Calculated properties

crystal & space group & case & functional & remark & result & experiment \\
\hline
AuCu3-type ScIn3 & Pm-3m & - & AM05 & doubtful & mean density of states in a window of roughly ±0.2 eV centred on E$_F$ 0.515 states/eV per atom; average Fermi velocity 5.844 10⁵ m/s & - \\
Li4H3I & Pm-3m & - & DFT-LDA & - & one-third of the trace of the high-frequency dielectric tensor 4.314; n$_∞$ (orientational average) 2.077; optical birefringence (extraordinary minus ordinary) 0.000 & - \\
tetragonal CsAuBr3 perovskite & I4/mmm & - & DFT (PBEsol) & - & lowest zone-centre optic mode frequency (negative when imaginary) 33.44 cm^-1 & - \\
InBPSb & R3m & - & DFT (PBEsol) & - & bulk modulus B 77 GPa & - \\
rocksalt CaSe & - & - & PBE0@PBE & - & computed minimum direct energy gap 4.839 eV & smallest direct gap = 4.9 eV (NaCl structure, 2 K, at X) \\
AlGa$_2$As$_3$ & I$\bar{4}$m2 & +0.75% uniaxial strain along [100] & GFN1-xTB (tight binding) & - & strain energy per atom 0.301 meV atom⁻¹; σ$_{uniaxial}$ (tensile > 0) 0.541 GPa & - \\
GaYN$_2$ & P3m1 & - & PET-OMat-S (machine-learned potential) & - & formation energy per atom -0.88 eV per atom & - \\
B3 ZnO & - & +1.5% biaxial strain in the (111) plane & DFT (PBEsol) & without LO-TO splitting & top zone-centre optical mode 372 cm^-1 & ZnO (P63mc): highest zone-centre phonon = 552 cm⁻¹ (the silent B1 mode, at 10 K, by inelastic neutron scattering, on a single crystal) \\
Mo$_2$TaTi & Fm$\bar{3}$m & - & DFT (PBE) & doubtful: it includes the strain energy of another functional's geometry & formation energy per atom -0.13 eV per atom & - \\
rocksalt SrTe & - & +3.6% biaxial strain in the (111) plane & WC & - & computed bandgap 1.44 eV & unstrained SrTe (Fm-3m): smallest direct gap = 3.6 eV (optical spectroscopy) \\
CaCl2 & Fm-3m & - & DFT (PBEsol) & - & bulk modulus B 44 GPa & - \\
Ta$_2$HfC$_3$ & P$\bar{3}$m1 & - & DFT (PBE) & doubtful: it includes the strain energy of another functional's geometry & formation energy per atom -0.79 eV per atom & - \\